First-principles data

Calculations on hexagonal HoOs2(10-10) surface in P63/mmc, #194 with r²SCAN yield a work function Φ of 3.2 eV.
With r²SCAN, we obtain for orthorhombic Ac3Cu in Cmcm, #63 an average volume per atom of 37 Å^3/atom.
With r²SCAN, we obtain for orthorhombic ScNbP(001) surface in Pnma, #62 a work function Φ of 3.5 eV.
With r²SCAN, we obtain for hexagonal BaGe3O4(10-10) surface in P-62c, #190 an E_surf of 0.3 J/m².
With r²SCAN, we obtain for Sr3Ga2O6 in P21/c a modulus of rigidity of 32 GPa and an elastic modulus of 83 GPa.
Calculations on triclinic Li4MnNbW2O12 in P1, #1 with r²SCAN yield a modulus of rigidity of 76 GPa and an elastic modulus of 188 GPa.
With LDA against the same mixture relaxed again, we obtain for orthorhombic LaSn2 in Cmmm, #65 (compare: mixture) a LDA decomposition energy (compound minus competing-phase mixture) of 17 meV/atom.
Calculations on rhombohedral Na2SiTeO6 in R3, #146 with r²SCAN yield a bulk modulus of 103 GPa.
With the study of adsorption in HSE06 (starting from r2SCAN+rVV10's structures), we obtain for the (21-1) surface of Sn5O6 in P21/c an E_ads of CO (HSE06) of -0.19 eV.
Measurements on KSbP2S6 (P21) find a volume of 24.63 Å³/atom (293 K, diffraction). Calculations on monoclinic KSbP2S6 in P21, #4 with r2SCAN+rVV10 yield an average volume per atom of 24 Å^3/atom.
With r2SCAN, against HSE06's band edges, we obtain for Fe replacing Si (FeSi) in 8H-SiC a donor level below the CBM of 1.71 eV, an E_A − E_V of 1.50 eV and a deepest defect level measured from the nearest band edge of 1.15 eV.
Calculations on Mn2Co3Si in P63/mmc with r²SCAN yield an average volume per atom of 12 Å^3/atom.